Simulation summary

[PBEsol] CrRh10V (Imm2): V/N = 13.2 A^3/atom
[PBEsol+D3(BJ)] Cu2HgS4Sn (I-42m), -2% biaxial strain in the (001) plane: V/N = 20.3 A^3/atom
[SCAN+rVV10] Mn2CuGe (P4/mmm), spins parallel: largest local spin magnetic moment μ_spin = 3.052 μ_B
[SevenNet-l3i5 (machine-learned potential)] Cl6FeKLu (P312): V/N = 28.9 A^3/atom
[r²SCAN+rVV10] Cu2Ga2HfZr (P-6m2), P-6m2 order with 75% unlike pairs (remark: doubtful: the cells may differ in a second way, such as a distortion that only some of them made, so their differences needn't come from the stated change): total energy with respect to the P-6m2 configuration with 50% unlike-atom pairs = -12.35 meV per atom
[PBEsol] D88 Ge3Mn5, +2.4% biaxial strain in the (0001) plane: cell length a = 7.191 angstrom, c-axis length = 4.849 angstrom, density = 7.532 g/cc, mean nearest-neighbour distance = 2.458 angstrom, shortest bond length from Mn to its first coordination sphere = 2.425 angstrom, maximum first-shell bond length around manganese = 3.067 angstrom [experimental value: unstrained Ge3Mn5 (hexagonal D8_8, P63/mcm): a = 7.18 Å (300 K)]
[r2SCAN] Fe3Al2Sn (P-3m1): D(E) averaged from about 0.2 eV below to about 0.2 eV above E_F = 0.608 states/eV per atom, spin polarization near E_F = -52.48 %, largest local spin magnetic moment μ_spin = 2.362 μ_B
[GFN1-xTB (tight binding)] In4NP3 (P3m1): G_H = 22.09 GPa, modulus of elasticity (Hill average) = 59.52 GPa, stiffness matrix element C11 = 98.44 GPa, stiffness matrix element C12 = 49.46 GPa, stiffness matrix element C13 = 43.00 GPa, stiffness matrix element C33 = 118.4 GPa
[r2SCAN] CInSSc (P2/m), +1% uniaxial strain along [001]: maximum first-shell bond length around sulfur = 2.824 angstrom, mean transverse normal strain = -0.258 %
[r2SCAN] La2SiO5 (lanthanum oxyorthosilicate) (C2/c), -1.5% biaxial strain in the (001) plane (remark: without LO-TO splitting): highest-frequency Γ mode without LO–TO splitting = 957 cm⁻¹
[HSE06] Au3CoSn4 (P-3m1): V/N = 20.9 A^3/atom
[r2SCAN] rutile vanadium dioxide, +3.6% shear strain between [110] and [001]: D(E) averaged from about 0.2 eV below to about 0.2 eV above E_F = 0.462 states/eV per atom, spin polarization near E_F = 100 %, largest local spin magnetic moment μ_spin = 1.121 μ_B, E(ε) − E(0) = 5.163 meV per atom, τ = 4.671 GPa
[SevenNet-l3i5 (machine-learned potential)] CoNi3Ru6 (P4mm) (remark: without LO-TO splitting): highest-frequency Γ mode without LO–TO splitting = 282 cm⁻¹
[PET-OMat-S (machine-learned potential)] ordered Hf0.5Ti2.5C2 (P3m1): V/N = 12.9 A^3/atom
[LDA] Ga4P3Bi (I-42m): electron effective mass = 0.05 m₀
[MACE-MPA-0 (machine-learned potential)] Ni2TaW3 (Cmmm): G_H = 85.99 GPa, modulus of elasticity (Hill average) = 232.5 GPa, Poisson's ratio (Hill) = 0.352, longitudinal sound velocity v_l (polycrystalline) = 4.829 km/s, transverse wave speed c_T in a polycrystalline solid = 2.308 km/s, elastic-constant Debye temperature T_D = 316.4 K
[PET-OMat-S (machine-learned potential)] LaMnNSi (P4/nmm), -3.6% uniaxial strain along [001], other dimensions held: E(ε) − E(0) = 16.64 meV per atom, σ (uniaxial, tension positive) = -9.665 GPa
[r2SCAN] ordered Sn0.5Ge0.25Si0.25 (I-42d): cell length a = 6.069 angstrom, c-axis length = 12.14 angstrom, density = 5.023 g/cc, mean nearest-neighbour distance = 2.618 angstrom
[BEEF-vdW] Ta3W2 (C2/m): D(E) averaged from about 0.2 eV below to about 0.2 eV above E_F = 0.876 states/eV per atom
[PBEsol] LiO3U (R-3c): B_0 = 126 GPa
[rVV10] C4H5N3Se (P-1), at 3 GPa: wavenumber of the lowest-lying optical phonon at the Brillouin zone centre (negative if imaginary) = 50.00 cm⁻¹
[PET-OMAD-S (machine-learned potential)] Ge2NbSi2W (C2/m): B_0 = 174 GPa
[r²SCAN+rVV10] Se8Sn3W (P2/m): enthalpy of formation = -0.38 eV atom⁻¹
[r2SCAN] Au5BaMg5Sr (Pmmm): V/N = 23.0 A^3/atom